First-principles data

[BEEF-vdW] Pt5Au3 (R-3m): mean atomic volume = 16.8 Å³ per atom
[DFT (r2SCAN)] Sr4NbSb3O14 (Cm): mean atomic volume = 14.0 Å³ per atom
[PET-MAD-S 1.6 (machine-learned potential)] GaAlB2P4 (P3m1): mean atomic volume = 15.8 Å³ per atom
[DFT-PBEsol] ZrTiPd2Si2 (I-4): mean atomic volume = 17.8 Å³ per atom
[DFT-PBEsol] FeMnPtPd2Ni3 (Pm), at 6 GPa: mean atomic volume = 12.4 Å³ per atom
[vdW-DF2] Y3Pd2Al7 (R-3m): mean atomic volume = 19.7 Å³ per atom
[DFT-PBEsol] CsBe4As3 (P4/mmm): mean atomic volume = 18.3 Å³ per atom
[DFT-PBEsol] CaAg2PbSSe3 (P1), at 0.5 GPa: mean atomic volume = 24.1 Å³ per atom
[PET-OMat-S (machine-learned potential)] Pt2CoPdNi4Si4 (Amm2): mean atomic volume = 12.5 Å³ per atom
[SevenNet-l3i5 (machine-learned potential)] MgRh5P (P4/mmm): mean atomic volume = 14.8 Å³ per atom
[DFT-PBEsol] CoPt3 (P4/nmm): mean atomic volume = 14.0 Å³ per atom; vs experiment: CoPt3 (Pm-3m): volume 14.06 Å³/atom (diffraction)
[WC] PdAuSn4 (P4/mmm): mean atomic volume = 23.6 Å³ per atom
[MS-PBEl] MoGe2 (P6222): mean atomic volume = 15.0 Å³ per atom; vs experiment: MoGe2 (Pnma): volume 15.65 Å³/atom (diffraction)
[DFT (r2SCAN)] Sn2GeC (I-42d): mean atomic volume = 21.6 Å³ per atom
[DFT-PBEsol] MnFe5Pd2 (Pmmm), -2% biaxial strain in the (001) plane: mean atomic volume = 12.5 Å³ per atom
[DFT-PBEsol] Cu2CoI4 (Fmm2): mean atomic volume = 29.2 Å³ per atom
[DFT (r2SCAN)] WTiSi3C5 (P3m1): mean atomic volume = 11.4 Å³ per atom
[hybrid DFT (HSE06)] Au2SnSb2 (R-3m): mean atomic volume = 24.0 Å³ per atom
[revTPSS] D022 NbAl3, -1% biaxial strain in the (110) plane: mean atomic volume = 15.4 Å³ per atom
[DFT (r2SCAN)] HgGa4As4Se (R3m), +3.6% uniaxial strain along [1-100]: mean atomic volume = 24.4 Å³ per atom
[DFT-PBEsol] Fe2In3 (P-3m1), -1% biaxial strain in the (0001) plane: mean atomic volume = 17.9 Å³ per atom
[DFT-PBEsol] L12 PtCo3, -1.6% biaxial strain in the (110) plane: mean atomic volume = 11.5 Å³ per atom
[DFT-PBEsol] Eu4Sb2O (I4/mmm): mean atomic volume = 26.7 Å³ per atom
[DFT-PBEsol] Cd4CuO5 (I4/m): mean atomic volume = 12.3 Å³ per atom